InSe, sheet by rev-vdW-DF2 -> E_form -0.44 eV/atom
monoclinic ordered In0.25Ga0.5Al0.25As0.5P0.5 (#6), 1 + 1 superlattice by PBEsol -> volume per atom 22.7 Å3/atom
TaNbGa6 (Cmmm), 1 + 1 superlattice by PBE -> DOS near EF (about ±0.4 eV) 0.234 states/eV per atom
tetragonal Mg2RbAgF6 (#123), 2 + 2 superlattice by PBEsol (remark: doubtful) -> mh* (harmonic average over directions) 3.229 m0
monoclinic CuNiInSb (#4), 2 + 2 superlattice by LDA -> E_form -0.08 eV/atom
Ag2Ga2SeSTe2 (P3m1), 1 + 1 superlattice by PBEsol -> DOS near EF (about ±0.4 eV) 0.369 states/eV per atom
SrCd2As2 (P-3m1) by r2SCAN -> volume per atom 26.0 Å3/atom
wurtzite indium monoantimonide (#186) by SevenNet-0 (machine-learned potential) -> volume per atom 36.6 Å3/atom; vs lab value: InSb (F-43m): volume = 33.98 Å³/atom (diffraction)
hexagonal LaYBr3Cl3 (#174), 1 + 1 superlattice by MACE-MPA-0 (machine-learned potential) -> volume per atom 28.2 Å3/atom
tetragonal ordered In0.5Ga0.25Al0.25Sb0.5As0.5 (#115), 4 + 4 superlattice by PET-MAD-S 1.6 (machine-learned potential) -> E_form -0.31 eV/atom
ZrPtGe (F-43m) by PBEsol -> CBM effective mass 1.10 m0
hexagonal Mg2AuAgZnCd (#187), 1 + 1 superlattice by PW91 (remark: doubtful: it includes the strain energy of another functional's geometry) -> E_form -0.26 eV/atom
rhombohedral Zr3CN (#160) by LDA -> DOS near EF (about ±0.4 eV) 0.550 states/eV per atom
hexagonal W2ReMoSe8 (#187), 1 + 1 superlattice by PBE+D3(BJ) -> net magnetization 0.03 μB/atom
triclinic Ge2SiCAs4O2 (#1), 1 + 1 superlattice by PBEsol -> mh* (harmonic average over directions) 0.418 m0
Sc2AlN3 (Immm) by PET-MAD-S 1.6+D3(BJ) (machine-learned potential) -> volume per atom 10.2 Å3/atom